Simulation summary

DFT (LDA) predicts that rhombohedral Pb2Si3C3Sn2 [R3m, #160] (remark: doubtful: it includes the strain energy of another functional's geometry) has a ΔHf of 0.45 eV atom⁻¹. PET-OMat-S (machine-learned potential) predicts that orthorhombic Ir3Co5 [Cmm2, #35] has a ΔHf of 0.04 eV atom⁻¹. SevenNet-l3i5 (machine-learned potential) predicts that tetragonal CsInSn2O6 [P4/mmm, #123] has a ΔHf of -1.28 eV atom⁻¹. PW91 gives cubic AuNiZn2 [Fm-3m, #225] a ΔHf of -0.18 eV atom⁻¹. SCAN gives TiCu [R-3m] (remark: doubtful: it includes the strain energy of another functional's geometry) a ΔHf of 0.12 eV atom⁻¹. When TiCu (P4/nmm) is measured, the formation enthalpy is -22.2 kJ/mol, or -0.115 eV/atom (powder, calorimetry). DFT (PBE) predicts that orthorhombic TaW5 [Cmmm, #65] has a ΔHf of -0.07 eV atom⁻¹. DFT (LDA) gives orthorhombic WSiO4 [Pnna, #52] a ΔHf of -2.33 eV atom⁻¹. DFT (r2SCAN) gives Lu2ScAlO6 [I4/m] (remark: doubtful: it includes the strain energy of another functional's geometry) a ΔHf of -3.58 eV atom⁻¹. DFT (PBE) predicts that trigonal IrPt2Ni2Si4 [P3m1, #156] has a ΔHf of -0.32 eV atom⁻¹. DFT (LDA) predicts that monoclinic Si8C7Ge [Pm, #6] (remark: doubtful: it includes the strain energy of another functional's geometry) has a ΔHf of -0.05 eV atom⁻¹. DFT (PBEsol) gives Ca3In2P4 [Pnnm] a ΔHf of -0.84 eV atom⁻¹. DFT (PBEsol) gives NbSn3S7Se [P3m1] (remark: doubtful: it includes the strain energy of another functional's geometry) a ΔHf of -0.36 eV atom⁻¹.